formula & space group & system & theory & theoretical band gap E$_g$ [eV] & experiment \\
\hline
cubic perovskite PbTiO$_3$ & - & - & DFT-PBEsol & 1.56 & - \\
Br1 Cl1 Cs2 & C2/m & - & HSE06@PBE & 5.54 & - \\
Cl1 O1 V1 & Pmmn & biaxially strained by -1.6% in the (001) plane & rev-vdW-DF2 & 0.00 & unstrained Cl1 O1 V1 (orthorhombic layered oxyhalide (FeOCl type), Pmmn): band gap = 2.0 eV (optical absorption) \\
β-TaNO & P21/c & - & DFT-PBE & 1.98 & band gap = 2.29 eV \\
Al3 As4 Ga3 Sb2 & Cm & - & DFT-PBE & 0.46 & - \\
Hf1 Ir1 O8 Ru2 & Pmmm & - & DFT-r2SCAN & 0.00 & - \\
Sc2AlN3 & P-3m1 & P3m1 order with 33% unlike pairs & PBE0 & 2.02 & - \\
diamond (C) & - & - & B3LYP & 6.12 & band gap = 5.48 eV (diamond, 298 K) \\